MACE-MPA-0 (machine-learned potential) predicts that InAl4As4Sb [Imm2] has a bulk modulus K of 66 GPa.

LDA (VWN) predicts that Mo1 Re1 Se4 [P6̄m2] (P = 3 GPa) has a theoretical band-gap energy of 0.00 eV.

DFT-r2SCAN gives Cs2CuInI6 [Fm-3m] (at 1 GPa) a lowest ω_opt(Γ) (< 0 if imaginary) of -55.29 cm⁻¹.

In the lab, unstrained AlSb (phase not stated) shows a band gap of 1.6 eV (indirect, conduction minimum near X). HSE06@PBE predicts that wurtzite AlSb [P6₃mc] (biaxially strained by -1.5% in the (101̄0) plane) has a theoretical band-gap energy of 1.43 eV.

Experimentally, Te (P3221) has a volume of 33.77 Å³/atom (diffraction). DFT-PBEsol gives Te [Pm-3m] an average volume per atom of 31.3 Å³/atom.

MACE-MPA-0 (machine-learned potential) gives Co2 Ni1 Pd1 [P2₁/m] an average volume per atom of 12.2 Å³/atom.

PW91 gives C1 Cr2 N1 Ti4 [P3̄m1] a magnetic moment per atom of 0.52 Bohr magnetons per atom.

rev-vdW-DF2 gives B5 In1 N6 [P6̄2m] (P = 4 GPa) an effective mass of electrons of 0.31 mₑ.

DFT-PBE predicts that Fe2CoPd [Cmmm] has an E_f of 0.04 eV atom⁻¹.

HSE06@PBE gives Ba1 Ca1 O6 Zr2 [Cmmm] a theoretical band-gap energy of 4.97 eV.

DFT-PBE gives Ba2 Fe1 O6 Ta1 [P4/mmm] (remark: not the ground state) a ρ of 7.332 g/cm^3, a mean nearest-neighbor separation of 2.159 Å, an a of 4.028 Å, a lattice constant c of 8.480 Å and a mean bond length between the Fe site and its 6 nearest neighbours of 2.096 Å.

WC gives Rb4SnO4 [P-1] (remark: doubtful) a directional harmonic mean hole mass ⟨1/m_h*⟩⁻¹ of 2.774 mₑ.